crystal  space group  system  method  volume [Å3/atom]  measured
B2 RuTa  Pm-3m  -  DFT (PBE)  16  volume = 16.19 Å³/atom (diffraction)
Au  Fm-3m  -  DFT (r2SCAN)  18  volume = 16.96 Å³/atom (diffraction)
tin dioxide  I-42d  -  DFT (r2SCAN)  22  SnO2 (P42/mnm): volume = 11.92 Å³/atom (diffraction)
B32 LiGa  -  -  MACE-MPA-0 (machine-learned potential)  15  volume = 14.54 Å³/atom (diffraction)
VSiC2  P3m1  -  DFT (PBE)  11  -
Co5 Ho1 Si1  P63/mmc  -  DFT (PBE)  13  -
Br1 Cl1 Li6 O2  P4/mmm  +3.6% uniaxial strain along [001]  DFT (PBE)  12  -
Ga1 In1 Sb2  P3m1  -  MS2  31  -
Ba3 O9 Ti2 Zr1  Pmm2  -  DFT (PBE)  14  -
B2 ruthenium aluminide  -  -  SevenNet-l3i5 (machine-learned potential)  14  volume = 13.39 Å³/atom (diffraction)
Mg1 O6 Zn5  Cm  -  DFT (PBEsol)  12  -
PtFe  I41/amd  -  DFT (PBEsol)  13  PtFe (P4/mmm): volume = 13.70 Å³/atom (diffraction)
Al1 B1 N2  P-6m2  -  PBE+D3(BJ)  12  -
A15 vanadium-gallium  Pm-3n  +1.5% uniaxial strain along [001]  PET-OMat-S (machine-learned potential)  14  -
aluminum thiophosphate  I-4  -  DFT (r2SCAN)  23  AlPS4 (P222): volume = 23.99 Å³/atom (diffraction)
WC-type niobium nitride  -  at 12 GPa  DFT (r2SCAN)  10  NbN (P-6m2) at ambient pressure: volume = 10.44 Å³/atom (diffraction)
Ga2 N1 P1  P-4m2  -  DFT (PBE)  16  -
Al1 Ga1 O6 Sc2  Cm  -  MACE-MPA-0 (machine-learned potential)  11  -
Li1 S2 Sb1  I41/amd  at 4 GPa  DFT (PBEsol)  18  -
WMoSi4  C2/m  -  MACE-MPA-0 (machine-learned potential)  14  -
Ba1 Nb3 O9 Sr2  P4/mmm  +2.4% biaxial strain in the (110) plane  DFT (PBEsol)  14  -
In4 P1 Sb3  P-43m  -0.75% uniaxial strain along [110]  MACE-MPA-0+D3(BJ) (machine-learned potential)  32  -
Au1 Cl1 I1 Na1  Pmm2  -  LDA+U  25  -
Ge1 Sn2 Te3  P-3m1  -2% biaxial strain in the (0001) plane  DFT (PBEsol)  29  -